Simulation summary

hexagonal Laves phase WBe2 / PBE / volume 10 Å³ per atom
hexagonal Pt3In2 (P63/mmc, No. 194) / r2SCAN / density 14.35 g/cm³ / energy above the lowest-energy combination of other phases -47 meV atom⁻¹ / cohesive energy per atom 4.95 eV/atom / total DOS at the Fermi energy 0.14 per eV per atom
Ca8Mn2Se3S7 (R-3m) / r2SCAN+rVV10 / maximum local magnetic moment 4.45 Bohr magnetons / spontaneous magnetization 0.00 T / energy by which FM order is favored over the best competing order -35 meV per magnetic atom
trigonal Rb2CrF6 (P-3m1, No. 164) / r2SCAN+U (remark: the magnetic order is undecided) / magnetization M 0.2 μB/atom
hexagonal LiSiB (P63mc, No. 186) / r2SCAN / shear modulus μ 132 GPa / Young's modulus of elasticity 290 GPa
Ba2Cd3Al (Pmc21) / r2SCAN+rVV10 / magnetization M 0.0 μB/atom
cubic Fe2RhIr (Fm-3m, No. 225) / r2SCAN / magnetization M 0.0 μB/atom
orthorhombic ordered Hf0.5Zr0.5OF2 (Imm2, No. 44) / r2SCAN / heat of formation -3.9 eV/atom
K8Cu3O8 (C2/m) / r2SCAN / magnetization M 0.0 μB/atom
rhombohedral RbMoS2 (R-3m, No. 166) / r2SCAN / heat of formation -1.0 eV/atom
RbLi4Br5 (P21) / r2SCAN+rVV10 / volume 28 Å³ per atom
Be2(BO3)(OH) (Pbca) / r2SCAN+rVV10 / density 2.41 g/cm³ / energy above the lowest-energy combination of other phases -9 meV atom⁻¹ / cohesive energy per atom 6.04 eV/atom; vs measured: density = 2.3663 g/cm³ (hambergite, X-ray)
hexagonal Cr3Ni3SiP2 (P-62m, No. 189) / r2SCAN / shear modulus μ 87 GPa / Young's modulus of elasticity 218 GPa
monoclinic MnCrSeS (Cm, No. 8) / r2SCAN+rVV10 / calculated electronic band gap 0.4 eV
orthorhombic magnesium selenate (Cmcm, No. 63) / r2SCAN / heat of formation -1.6 eV/atom; vs measured: MgSeO4 (phase not stated): formation enthalpy = -968.51 kJ/mol (298 K)
orthorhombic Cs2HgTe2 (Pbam, No. 55) / PBE / density 4.65 g/cm³ / energy above the lowest-energy combination of other phases -66 meV atom⁻¹ / cohesive energy per atom 2.09 eV/atom
rhombohedral Li2BaPbF6 (R3, No. 146) / PBEsol / magnetization M 0.0 μB/atom
tetragonal ordered PtSe0.75S0.25 (P-42m, No. 111) / HSE06 / calculated electronic band gap 1.1 eV
hexagonal Sc3Ni2ZnAl3 (P-6, No. 174) / r2SCAN / density 4.52 g/cm³ / energy above the lowest-energy combination of other phases -18 meV atom⁻¹ / cohesive energy per atom 4.36 eV/atom / total DOS at the Fermi energy 0.48 per eV per atom
tetragonal CdZn2BeTe4 (I-42m, No. 121) / r2SCANh / magnetization M 0.0 μB/atom
tetragonal CsMn2AsS (I4mm, No. 107) / r2SCAN / density 4.54 g/cm³ / energy above the lowest-energy combination of other phases -32 meV atom⁻¹ / cohesive energy per atom 3.56 eV/atom
cubic ThPb (Fm-3m, No. 225) / PBE / magnetization M 0.0 μB/atom
tetragonal Rb4Au2O (I4/mmm, No. 139) / r2SCAN / density 4.82 g/cm³ / cohesive energy per atom 2.43 eV/atom
BOF (Pca21) / r2SCAN+D4 / density 2.75 g/cm³ / energy above the lowest-energy combination of other phases -15 meV atom⁻¹
orthorhombic Cs2BaEuCl6 (Cmc21, No. 36) / PBE / density 3.11 g/cm³ / energy above the lowest-energy combination of other phases 40 meV atom⁻¹ / cohesive energy per atom 3.68 eV/atom
wurtzite indium monophosphide / r2SCAN+rVV10 / calculated electronic band gap 1.1 eV; vs measured: InP (P63mc): band gap = 1.42 eV (nanostructure, 300 K, photoluminescence)
cubic TlBa2NbO6 (Fm-3m, No. 225) / r2SCAN / density 7.40 g/cm³ / energy above the lowest-energy combination of other phases -25 meV atom⁻¹ / cohesive energy per atom 5.56 eV/atom
TiNS4 (P-1) / HSE06 / calculated smallest direct gap 1.38 eV
orthorhombic ThMn2AsN (Cmcm, No. 63) / r2SCAN+rVV10 / magnetization M 0.0 μB/atom
orthorhombic CsRbVO3 (Amm2, No. 38) / r2SCAN+U (remark: the magnetic order is undecided) / maximum local magnetic moment 0.75 Bohr magnetons / spontaneous magnetization 0.11 T / energy by which FM order is favored over the best competing order 0.0 meV per magnetic atom
monoclinic ordered K2Mg0.5Zn0.5Sn (C2/m, No. 12) / r2SCAN / density 2.71 g/cm³ / energy above the lowest-energy combination of other phases -2 meV atom⁻¹ / cohesive energy per atom 1.89 eV/atom
orthorhombic BiAuOI2 (Cmme, No. 67) / r2SCAN+rVV10 / magnetization M 0.0 μB/atom